Simulation summary

| formula | space group | system | theory | result | measured |
|---|---|---|---|---|---|
| NaCrS2O8 | C2/m | - | PBE+U | lattice constant a 8.140 Å; lattice constant b 5.200 Å; lattice constant c 7.281 Å; β of the conventional cell 90.60 ° | a = 7.956, b = 5.112, c = 7.109 Å (on the paper's own axes) |
| SrLa2MnO5 (strontium lanthanum manganese oxide) | I4/mcm | - | PBE+U | lattice constant a 6.895 Å; lattice constant c 11.78 Å | - |
| 2H-CuAlO2 | - | pressurized to 4 GPa | DFT (PBEsol) | lattice constant a 2.824 Å; lattice constant c 11.24 Å; density 5.238 g/cm³; mean distance to the nearest neighbour 1.858 Å; shortest distance from Al to its first shell of neighbours 1.895 Å; longest distance from Al to its first shell of neighbours 1.895 Å | CuAlO2 (delafossite, 2H, P63/mmc) at ambient pressure: a = 2.863, c = 11.314 Å; CuAlO2 (delafossite, R-3m) at ambient pressure: density 5.06 g/cm³ |
| RuCu2Al6 | I4/mmm | -1.5% biaxial strain in the (001) plane | DFT (PBEsol) | lattice constant a 3.998 Å; lattice constant c 17.84 Å; density 4.543 g/cm³; mean distance to the nearest neighbour 2.483 Å; shortest distance from Ru to its first shell of neighbours 2.497 Å; longest distance from Ru to its first shell of neighbours 2.497 Å | - |
| As2 Ga2 In2 P1 Sb1 | C2 | uniaxial [010] strain of +1.5% | DFT (PBE) | lattice constant a 13.26 Å; lattice constant b 6.132 Å; lattice constant c 6.013 Å; density 5.096 g/cm³; mean distance to the nearest neighbour 2.516 Å; shortest distance from P to its first shell of neighbours 2.411 Å | - |
| TiNbN2 (titanium niobium nitride) | P4/mmm | - | DFT (PBE) | lattice constant a 3.074 Å; lattice constant c 4.336 Å; density 6.840 g/cm³; mean distance to the nearest neighbour 2.168 Å | - |
| Ag2 Ge1 In2 S6 | Cc | - | DFT (PBEsol) | lattice constant a 12.19 Å; lattice constant b 7.146 Å; lattice constant c 12.14 Å; density 4.747 g/cm³; mean distance to the nearest neighbour 2.367 Å; β of the conventional cell 109.9 ° | a = 12.221 Å (single crystal, 293 K, single-crystal X-ray diffraction, on the paper's own axes), density 4.6604 g/cm³ (monoclinic, calculated from X-ray cell, X-ray diffraction) |
| InGaZnO4 (indium gallium zinc oxide) | R3m | uniaxial [0001] strain of +1.5% | DFT (PBEsol) | lattice constant a 3.303 Å; lattice constant c 26.18 Å; density 6.323 g/cm³; mean distance to the nearest neighbour 1.992 Å; shortest distance from In to its first shell of neighbours 2.195 Å; longest distance from In to its first shell of neighbours 2.197 Å | InGaZnO4 (R-3m): density 6.1 g/cm³ (single crystal, epitaxial film, X-ray reflectivity) |
| B2 Fe5 Si1 | I4/mcm | uniaxial [001] strain of +0.75% | DFT (PBE) | lattice constant a 5.517 Å; lattice constant c 10.41 Å; density 6.894 g/cm³; mean distance to the nearest neighbour 2.108 Å; shortest distance from Fe to its first shell of neighbours 2.148 Å; longest distance from Fe to its first shell of neighbours 2.603 Å | unstrained B2 Fe5 Si1 (Cr5B3 type, I4/mcm): a = 5.54, c = 10.32 Å |
| ordered MnSe0.5Te0.5 | P-6m2 | (0001)-plane biaxial strain: +0.8% | DFT (PBE) | lattice constant a 3.952 Å; lattice constant c 6.300 Å; density 6.168 g/cm³; mean distance to the nearest neighbour 2.743 Å; shortest distance from Mn to its first shell of neighbours 2.712 Å; longest distance from Mn to its first shell of neighbours 2.932 Å | - |
| ordered PdTe0.5Se1.5 | P21 | (010)-plane biaxial strain: +2.4% | DFT (PBEsol) | lattice constant a 6.407 Å; lattice constant b 6.100 Å; lattice constant c 6.418 Å; density 7.644 g/cm³; mean distance to the nearest neighbour 2.537 Å; shortest distance from Se to its first shell of neighbours 2.473 Å | - |
| ZrP2 (zirconium phosphide) | Pnma | - | DFT (PBEsol) | lattice constant a 6.420 Å; lattice constant b 3.481 Å; lattice constant c 8.728 Å; density 5.217 g/cm³; mean distance to the nearest neighbour 2.580 Å; shortest distance from P to its first shell of neighbours 2.363 Å | a = 6.505, b = 3.517, c = 8.757 Å (diffraction, on the paper's own axes), density 5.098 g/cm³ (X-ray) |
| InGa5P6 (indium gallium phosphide) | Cm | - | r2SCAN meta-GGA | lattice constant a 20.32 Å; lattice constant b 3.906 Å; lattice constant c 6.775 Å; density 4.252 g/cm³; mean distance to the nearest neighbour 2.370 Å; β of the conventional cell 109.4 ° | - |
| Mo1 S7 Se1 Ti3 | P3m1 | uniaxial [11-20] strain of +2.4% | PBE+D3(BJ) | lattice constant a 3.275 Å; lattice constant c 23.56 Å; density 4.056 g/cm³; mean distance to the nearest neighbour 2.422 Å; shortest distance from S to its first shell of neighbours 2.386 Å; longest distance from S to its first shell of neighbours 2.443 Å | - |
| hexagonal LuFeO3 | P63cm | uniaxial [0001] strain of -2.4% | DFT (PBE) | lattice constant a 6.102 Å; lattice constant c 11.12 Å; density 7.745 g/cm³; mean distance to the nearest neighbour 1.975 Å; shortest distance from Lu to its first shell of neighbours 2.217 Å; longest distance from Lu to its first shell of neighbours 2.324 Å | unstrained LuFeO3 (P63cm): a = 5.965, c = 11.702 Å; unstrained LuFeO3 (Pnma): density 8.46 g/cm³ (single crystal, X-ray density, X-ray diffraction) |
| intermetallic NiAuIn2 | P2/m | (100)-plane biaxial strain: -1.5% | DFT (PBEsol) | lattice constant a 5.675 Å; lattice constant b 4.412 Å; lattice constant c 9.163 Å; density 10.54 g/cm³; mean distance to the nearest neighbour 2.639 Å; shortest distance from In to its first shell of neighbours 2.613 Å | - |